When V$_{2}$Ru$_{3}$Be in P$\bar{3}$m1 is calculated with r2SCAN meta-GGA, the net moment is 0.0 μB per atom.
We ran r2SCAN meta-GGA on UPt$_{2}$Ga in Pnma (remark: the magnetic order is undecided) and found that its net moment is 0.6 μB per atom.
When the (112) surface of TmCuGa3 in I4mm is calculated with RPBE (remark: on the Ga side of (112), next to Cu, Ga and Tm), the energy of N2's fragments side by side in RPBE is 0.21 eV.
We ran RPBE on the (001) surface of HfNi2Al5 in I4/mmm and found that its adsorption energy of Cl by RPBE is -1.77 eV.
Experimentally, AgGaS2 (Pna21) has a band gap of 2.7 eV (nanostructure, 295 K, optical absorption). When orthorhombic AgGaS$_{2}$ is calculated with HSE06 hybrid DFT, the calculated band gap is 2.4 eV.
When barylite-1O (BaBe$_{2}$Si$_{2}$O$_{7}$) (start: r²SCAN) is calculated with G₀W₀@r2SCAN, the least direct gap by G0W0 from r2SCAN is 9.46 eV and the excess of the least direct gap over the band gap by G0W0 from r2SCAN is 0.36 eV.
We ran HSE06 hybrid DFT on Bi$_{8}$NiSi$_{7}$O$_{28}$ in P1 and found that its calculated band gap is 0.7 eV.
We ran r2SCAN meta-GGA on NaLi3GeO4 in I4/m and found that its shear modulus is 22.7 GPa and its Young's modulus is 61.6 GPa.
When G-phase Mg$_{6}$Ni$_{16}$Ge$_{7}$(1 1 1) surface (without spin polarization) is calculated with r2SCAN meta-GGA, the surface energy is 1.6 J/m².
We ran r2SCAN meta-GGA on Y2HfN3 in P-3m1 and found that its calculated band gap is 0.0 eV.
When MnAl$_{31}$Bi$_{16}$P$_{16}$ in C2 is calculated with r2SCAN+rVV10 (remark: the magnetic order is undecided), the largest atomic moment is 3.96 μB, the magnetisation is 0.03 T and the lead of parallel spins over the best other order is 1 meV per magnetic atom.
When As$_{5}$Se$_{8}$(3 1 1) surface in F$\bar{4}$3m is calculated with r2SCAN+rVV10 (remark: perhaps lowered by a distortion), the surface energy is 0.2 J/m².
When Ti2IrAl3 in P63/mmc is calculated with r2SCAN meta-GGA, the energy of formation is -0.7 eV per atom.
When Ag8Bi7OsF32 in C2/m is calculated with r2SCAN0, the largest atomic moment is 0.58 μB and the magnetisation is 0.02 T.
Experiment gives Gd2Pt (Pnma) a volume of 25.52 Å³/atom (diffraction). We ran r2SCAN meta-GGA on Gd$_{2}$Pt in Pnma and found that its volume is 26 Å³ per atom.
When TiNbC$_{2}$(10$\bar{1}$4) surface in R$\bar{3}$m (slab: large) is calculated with RPBE, the adsorption energy of H by RPBE is 0.11 eV, the adsorption energy of OH by RPBE is 0.06 eV and the adsorption energy of H less that of OH by RPBE is 0.05 eV.